Computed values

r2SCAN+rVV10 run on Tl2HgPuCl6 in R3 finished: Pu local moment = 3.86 μB
r2SCAN meta-GGA run on CaLa2NbO6 in R-3 finished: La local moment = 0.04 μB, Nb local moment = 0.38 μB
r2SCAN+rVV10 run on BeCsPuS3 in P21/m finished: Pu local moment = 4.71 μB
r2SCAN+rVV10 run on Cl6Fr3Np in C2/m finished: Np local moment = 3.68 μB
r2SCAN meta-GGA run on hexagonal europium(III) hydroxide finished: Eu local moment = 5.98 μB
r2SCAN meta-GGA run on Fe3Ni4Al in I4/mmm finished: Ni local moment = 0.68 μB, Al local moment = -0.07 μB
r2SCAN meta-GGA run on As2Cu2GdLi in P-3m1 finished: Gd local moment = 7.02 μB, As local moment = -0.03 μB
r2SCAN meta-GGA run on Fe2NiP in I-4 finished: Ni local moment = 0.27 μB, P local moment = -0.06 μB
r2SCAN meta-GGA run on Al3Co8GeMn4 in R-3m finished: Ge local moment = -0.05 μB
r2SCAN+U run on Ca2RhPuO6 in P21/c finished: Rh local moment = -0.07 μB, Pu local moment = 2.90 μB
r2SCAN+rVV10 run on RbEuGeS4 in P21 finished: Eu local moment = 6.34 μB
r2SCAN meta-GGA run on F6LiNa2Ru in P21/c finished: Ru local moment = 0.64 μB
r2SCAN meta-GGA run on Co5Ir in Cmmm finished: Ir local moment = 0.84 μB
r2SCAN meta-GGA run on BaCuMnSe3 in Cmcm finished: Cu local moment = -0.11 μB, Mn local moment = 4.15 μB
r2SCAN+U run on YbMnF7 in P21 finished: Yb local moment = -0.98 μB, Mn local moment = 2.47 μB
r2SCAN meta-GGA run on ScCoNi in Imma finished: Sc local moment = -0.26 μB, Co local moment = 1.43 μB, Ni local moment = 0.24 μB
r2SCAN meta-GGA run on AsMgNPu in R-3m finished: Pu local moment = 3.74 μB, As local moment = -0.09 μB, N local moment = -0.34 μB
r2SCAN meta-GGA run on Ag3Cl6F2Pt in C2/m finished: F local moment = 0.10 μB
r2SCAN+rVV10 run on CeSb2Se6Tl3 in C2/m finished: Ce local moment = 1.02 μB
r2SCAN meta-GGA run on MnRhZr2 in P4/mmm finished: Zr local moment = -0.41 μB, Mn local moment = 3.33 μB, Rh local moment = -0.04 μB
r2SCAN meta-GGA run on LaMnNiSi2 in I-4m2 finished: La local moment = 0.04 μB, Mn local moment = 3.49 μB, Ni local moment = 0.31 μB, Si local moment = -0.05 μB
r2SCAN meta-GGA run on Co5Sc2Si2Sn in P4/mbm finished: Sc local moment = -0.19 μB, Si local moment = -0.03 μB
r2SCAN meta-GGA run on Al8CaFe4 in I4/mmm finished: Ca local moment = -0.05 μB, Fe local moment = 2.12 μB; vs experiment: ordered moment 0.714 μB (for Fe, 4 K, neutron powder diffraction)
r2SCAN meta-GGA run on Bi6O12Pb in R-3 finished: Bi local moment = 0.03 μB
r2SCAN meta-GGA run on Y4CuBi in P21/m finished: Cu local moment = 0.06 μB
r2SCAN meta-GGA run on B6Fe2Ni21 in Fm-3m finished: Fe local moment = 3.39 μB
r2SCAN meta-GGA run on CaRhO3 in Cmcm finished: Rh local moment = 0.49 μB
r2SCAN+U+rVV10 run on At2MnO in C2/m finished: Mn local moment = 3.21 μB
r2SCAN+U run on Cl7Pu2Tl2 in Cmmm finished: Pu local moment = 5.17 μB
r2SCAN+rVV10 run on K2Se6SnU2 in C2/m finished: U local moment = 2.06 μB
r2SCAN+rVV10 run on CrSe4V in P-6m2 finished: V local moment = 1.04 μB
r2SCAN meta-GGA run on Fe5Ir2Rh in I4/mmm finished: Rh local moment = 1.12 μB, Ir local moment = 0.91 μB